Calculated properties

## monoclinic AlAu3BiSb (No. 11)
MACE-MPA-0 (machine-learned potential) results
remark: without LO-TO splitting
highest zone-center phonon frequency: 240 cm-1

## tetragonal CuLu2O4 (No. 139)
SevenNet-l3i5 (machine-learned potential) results
remark: without LO-TO splitting
highest zone-center phonon frequency: 629 cm-1

## cubic FeGa4Ir3 (No. 229)
PET-OMat-S (machine-learned potential) results
remark: without LO-TO splitting
highest zone-center phonon frequency: 241 cm-1

## monoclinic AsGaO4 (No. 12)
CHGNet 0.3.0+D3(BJ) (machine-learned potential) results
remark: doubtful: it relaxed to a cell whose proportions differ from the given one's by over 8%; without LO-TO splitting
highest zone-center phonon frequency: 894 cm-1

## Pt7Ge2Si2 (P3m1)
PET-MAD-S 1.6 (machine-learned potential) results
remark: without LO-TO splitting
highest zone-center phonon frequency: 393 cm-1

## cubic CmPt2 (No. 227), 6 GPa
GGA-PBEsol results
remark: without LO-TO splitting
highest zone-center phonon frequency: 248 cm-1

## orthorhombic NbRh2Zr2 (No. 71)
r²SCAN results
remark: without LO-TO splitting
highest zone-center phonon frequency: 237 cm-1

## Ti7FeN2 (Fm-3m)
MACE-MPA-0 (machine-learned potential) results
remark: not the ground state; without LO-TO splitting
highest zone-center phonon frequency: 575 cm-1

## Ba2LuGaAu2Te6 (C2/m)
PET-OMat-S (machine-learned potential) results
remark: without LO-TO splitting
highest zone-center phonon frequency: 151 cm-1

## monoclinic AlAu3Pd3Pt (No. 15)
r²SCAN results
remark: without LO-TO splitting
highest zone-center phonon frequency: 232 cm-1

## monoclinic As2SSe2 (No. 12)
rev-vdW-DF2 results
remark: without LO-TO splitting
highest zone-center phonon frequency: 292 cm-1

## tetragonal MgS2Zn (No. 115), (001) biaxial strain, ε = -0.75%
GGA-PBEsol results
remark: without LO-TO splitting
highest zone-center phonon frequency: 355 cm-1

## cubic CuGePd2 (No. 225)
GGA-PBEsol results
remark: without LO-TO splitting
highest zone-center phonon frequency: 196 cm-1

## hexagonal Ir7Mo (No. 187)
r²SCAN results
remark: without LO-TO splitting
highest zone-center phonon frequency: 208 cm-1

## orthorhombic Ca3FeN3 (No. 63)
PET-OMat-S (machine-learned potential) results
remark: without LO-TO splitting
highest zone-center phonon frequency: 650 cm-1

## tetragonal InLiNiZr (No. 129)
GGA-PBEsol results
remark: without LO-TO splitting
highest zone-center phonon frequency: 398 cm-1

## orthorhombic GeHf3O (No. 63)
SevenNet-l3i5 (machine-learned potential) results
remark: without LO-TO splitting
highest zone-center phonon frequency: 329 cm-1

## monoclinic Ag3AlCo4 (No. 8)
EAM (force field) results
remark: without LO-TO splitting
highest zone-center phonon frequency: 314 cm-1

## rhombohedral Cd3Se4TeZn2 (No. 160)
PET-OMAD-S+D3(BJ) (machine-learned potential) results
remark: without LO-TO splitting
highest zone-center phonon frequency: 226 cm-1

## triclinic C6H22Br4N2Sn (No. 2), 2 GPa
r²SCAN+D3(BJ) results
remark: without LO-TO splitting
highest zone-center phonon frequency: 3213 cm-1

## rock-salt YSe (Fm-3m), at 3 GPa
SevenNet-0 (machine-learned potential) results
remark: without LO-TO splitting
highest zone-center phonon frequency: 192 cm-1

## orthorhombic Au6Cu5 (No. 71)
EAM (force field) results
remark: without LO-TO splitting
highest zone-center phonon frequency: 209 cm-1

## ZnMn2TiO6 (R3)
GGA-PBEsol results
remark: without LO-TO splitting
highest zone-center phonon frequency: 630 cm-1

## tetragonal Al4MoNiRu2 (No. 99)
GGA-PBEsol results
remark: without LO-TO splitting
highest zone-center phonon frequency: 363 cm-1

## hexagonal Cu5Mg (No. 189)
GGA-PBEsol results
remark: without LO-TO splitting
highest zone-center phonon frequency: 313 cm-1

## monoclinic In5NPSb3 (No. 8)
SevenNet-l3i5 (machine-learned potential) results
remark: without LO-TO splitting
highest zone-center phonon frequency: 366 cm-1

## ferrocene (C10H10Fe) (No. 14)
HSE06+D3(BJ) results
remark: without LO-TO splitting
highest zone-center phonon frequency: 3278 cm-1
measured: highest zone-centre phonon 3105 cm⁻¹ (powder, 295 K, FTIR in KBr pellet)

## orthorhombic Hg3Se3TeZn (No. 25)
MACE-MPA-0 (machine-learned potential) results
remark: without LO-TO splitting
highest zone-center phonon frequency: 179 cm-1

## PdAu2Fe4 (Cmmm)
PET-OMat-S (machine-learned potential) results
remark: without LO-TO splitting
highest zone-center phonon frequency: 242 cm-1

## CO2-III (No. 64), 2 GPa
r²SCAN+D3(BJ) results
remark: without LO-TO splitting
highest zone-center phonon frequency: 2401 cm-1
measured: CO2 (alpha-CO2 (cubic), Pa-3): highest zone-centre phonon 2344 cm⁻¹ (film, 65 K, infrared transmission spectroscopy)

## cubic Pd12Ta (No. 204)
r²SCAN results
remark: without LO-TO splitting
highest zone-center phonon frequency: 219 cm-1

## orthorhombic Cd2O4SnZn (No. 44)
MACE-MPA-0 (machine-learned potential) results
remark: without LO-TO splitting
highest zone-center phonon frequency: 520 cm-1